Simulation summary

- orthorhombic copper gallium telluride (Fdd2): SevenNet-0 (machine-learned potential) volume 28 Å³/atom
- SnGe4S2Te3 (R3m): DFT (PBEsol) volume 24 Å³/atom
- Ti2MnFe (P4/mmm): DFT (PBEsol) volume 13 Å³/atom
- rhombohedral CrRbF6 (R-3): DFT (PBEsol) volume 15 Å³/atom
- orthorhombic indium tantalate (Cmmm): DFT (PBEsol) volume 12 Å³/atom; vs experiment: InTaO4 (P2/c): volume = 11.98 Å³/atom (diffraction)
- PbSi4 (Imm2): r2SCAN meta-GGA volume 23 Å³/atom
- RhPtCu4 (P4/mmm): r2SCAN meta-GGA volume 13 Å³/atom
- orthorhombic Sc2Se (Pnma): r2SCAN+D3(BJ)-ATM volume 20 Å³/atom
- LaRhGa4Ge2 (P4/mmm): r2SCAN meta-GGA volume 19 Å³/atom
- In10AlGaP12 (Cm): HSE06 hybrid DFT volume 25 Å³/atom
- orthorhombic Cu3Co4Fe (Pmmm): SevenNet-0 (machine-learned potential) volume 11 Å³/atom
- CoPt2Ni (I4/mmm): r2SCAN meta-GGA volume 13 Å³/atom
- monoclinic BaHCl2 (P2/m): DFT (PBEsol) volume 24 Å³/atom
- monoclinic silicon (P21/m): HSE06 hybrid DFT volume 21 Å³/atom; vs experiment: Si (Fd-3m): volume = 20.02 Å³/atom (298 K, diffraction)
- trigonal Al2AgCo (P-3m1): r2SCAN meta-GGA volume 14 Å³/atom
- rhombohedral CoIr2Ru2 (R3m): r2SCAN meta-GGA (remark: doubtful) volume 13 Å³/atom
- rhombohedral BiSnSe3 (R-3): r2SCAN+rVV10 volume 29 Å³/atom
- FeGeO3 clinopyroxene (C2/c): DFT (PBEsol) volume 11 Å³/atom; vs experiment: volume = 11.36 Å³/atom (diffraction)
- tetragonal FeTlK2O4 (I-4): MACE-MPA-0+D3(BJ) (machine-learned potential) (remark: not the ground state) volume 18 Å³/atom
- full-Heusler Ru2TiGe: DFT (PBEsol) volume 14 Å³/atom
- orthorhombic ordered Rb2Al2.5In0.5 (Imm2): PET-OMat-S (machine-learned potential) volume 34 Å³/atom
- BaPdP (P63/mmc): DFT (PBEsol) volume 23 Å³/atom
- orthorhombic AlCuNiTi (Imm2): DFT (PBEsol) volume 13 Å³/atom
- monoclinic Ag5AuY6 (P2/m): DFT (PBEsol) (remark: doubtful: it relaxed to a cell whose proportions differ from the given one's by over 8%) volume 23 Å³/atom